Simulation summary

compound & symmetry & case & experiment & functional & remark & result \\
\hline
LiCr2InF8 & I422 & ε_biax = +2.4% in the (001) plane & - & DFT (PBE) & - & largest spin moment on one atom 3.656 μB; energy relative to the unstrained cell 3.883 meV/atom; mean in-plane stress, positive in tension 2.572 GPa \\
In3PAs2 & P3m1 & -1% strain applied along the [0001] axis & - & GFN1-xTB (tight binding) & without LO-TO splitting & highest zone-center phonon 335 cm⁻¹ \\
ordered Ge0.5Si0.5C & P63mc & with the lattice vectors of SnSiC2 & - & r²SCAN+D3(BJ) & - & calculated band gap 2.4 eV \\
NbW3C4 & Imm2 & ε_biax = +1.5% in the (100) plane & - & DFT (PBE) & - & density of states within about 0.2 eV of the Fermi level 0.392 states/eV per atom; energy relative to the unstrained cell 11.10 meV/atom; mean in-plane stress, positive in tension 10.91 GPa \\
WTiO4 & Pmn21 & sheared by +3.6% between the [010] and [001] axes & - & DFT (PBE) & - & energy relative to the unstrained cell 9.957 meV/atom; shear stress 7.919 GPa \\
PdNiZn2 & Pmmm & sheared by +1.2% between the [100] and [001] axes & - & PET-OMat-S (machine-learned potential) & - & lowest optical phonon at the zone centre (negative if imaginary) 126.6 cm⁻¹ \\
ScInGa2O6 & R3 & - & - & GW (G₀W₀@PBE) & - & calculated smallest direct gap 4.506 eV \\
Zn3CTe & Pmmm & - & - & DFT-LDA & - & formation energy 0.4 eV per atom \\
ordered Na0.5Li0.5C & Imm2 & - & - & DFT (PBE) & doubtful & lattice constant a 4.041 Å; shortest distance from Li to its first shell of neighbours 2.317 Å; longest distance from Li to its first shell of neighbours 2.317 Å \\
cubic perovskite strontium titanate & - & -3% strain applied along the [111] axis & SrTiO3 (Pm-3m): electron mass = 1.8 mₑ (roughly, a density-of-states mass, at light doping, below 9 K, from the electronic specific heat, on Nb-doped single crystals) & DFT (PBE) & - & electron effective mass 0.55 electron masses \\
Ca2CdZnO4 & Pmm2 & - & - & DFT (PBEsol) & - & formation energy -2.1 eV per atom \\
Zn4S3O & Cm & - & - & HSE06@PBE & - & calculated band gap 1.9 eV \\